Formula & Symmetry & System & Theory & Remark & Result & experiment \\
\hline
SnInSc & F4̄3m & - & PBEsol & - & lowest optical phonon at the zone centre (negative if imaginary) 109.8 cm⁻¹ & - \\
Te & Pm3̄m & -3.6% (001) biaxial strain & LDA & doubtful & density of states at the Fermi level 0.567 states/eV per atom; mean Fermi velocity 15.03 10⁵ m/s & - \\
MnAgP & P6̄2m & - & PBE & - & magnetic moment 1.26 μB per atom & - \\
Pd₆GeSi₂ & P6̄2m & +2% (0001) biaxial strain & MACE-MPA-0 (machine-learned potential) & - & energy relative to the unstrained cell 3.284 meV/atom; mean in-plane stress, positive in tension 1.631 GPa & - \\
δ-TaN & Fm-3m & - & PBEsol & - & volume 10.5 Å³ per atom & TaN (P6/mmm): volume 11.28 Å³/atom (diffraction) \\
6H-ZnSe & - & - & RPBE & - & calculated band gap 1.54 eV & ZnSe (F-43m): band gap 2.7 eV (p-type) \\
SbNb₂AsO₁₀ & Pm & - & PBE & - & density of states within about 0.4 eV of the Fermi level 0.103 states/eV per atom & - \\
Hf₂Si₃C₅ & P3m1 & - & PET-OMAD-S+D3(BJ) (machine-learned potential) & - & volume 12.2 Å³ per atom & - \\
CuBr & - & nanosheet & PBEsol & - & lowest optical phonon at the zone centre (negative if imaginary) 59.10 cm⁻¹ & - \\
AlB₃N₄ & Imm2 & pressurized to 6 GPa & GFN1-xTB (tight binding) & doubtful: the gap is so narrow that the bands may be inverted & electron effective mass 0.56 electron masses & - \\
Al₃PAsSb & P3m1 & - & LAK & - & calculated band gap 1.12 eV & - \\
TaNbRu5Rh & Pmm2 & - & PW91 & - & density of states within about 0.2 eV of the Fermi level 1.097 states/eV per atom & - \\
Cd₃Pb₃S₂Se₄ & P4mm & +1.6% (110) biaxial strain & PET-OMat-S (machine-learned potential) & - & energy relative to the unstrained cell 4.264 meV/atom; mean in-plane stress, positive in tension 1.542 GPa & - \\
epsilon-V₂LiO₅ & - & - & HSE03 & - & magnetic moment 0.12 μB per atom & - \\
rock-salt PbS & - & - & GW (G0W0@LDA) & - & calculated smallest direct gap 0.843 eV & smallest direct gap 0.41 eV (rocksalt, 300 K, direct) \\
Sc3Y2N5 & Immm & - & r2SCAN & - & volume 12.7 Å³ per atom & - \\